{"compound": "Al2Na2Po3Te", "space_group": "Fmm2, orthorhombic", "method": "GGA-PBEsol", "computed Eg [eV]": 0.86}
{"compound": "Pd2Si2Sr", "space_group": "I4/mmm, tetragonal", "method": "HSE03", "computed Eg [eV]": 0.00}
{"compound": "BaSr3O4", "space_group": "P63/mmc", "method": "GGA-PBEsol", "remark": "doubtful: two programs disagree under PBEsol", "computed Eg [eV]": 2.30}
{"compound": "LiZnP", "space_group": "F-43m", "method": "GW (G0W0 from PBE)", "computed Eg [eV]": 1.83, "lab value": "band gap = 2.04 eV (optical measurement at room temperature)"}
{"compound": "MgSe2Zn", "space_group": "Pmn21, orthorhombic", "system": "at the lattice parameters of MgCdSe2", "method": "HSE", "computed Eg [eV]": 1.98}
{"compound": "InNbTa", "space_group": "I4mm, tetragonal", "method": "SOGGA", "computed Eg [eV]": 0.00}
{"compound": "GaO4V", "space_group": "Cmcm, orthorhombic", "method": "HSE", "computed Eg [eV]": 4.88}
{"compound": "Mg3O2S2Zn", "space_group": "C2, monoclinic", "method": "r2SCAN-L", "computed Eg [eV]": 2.65}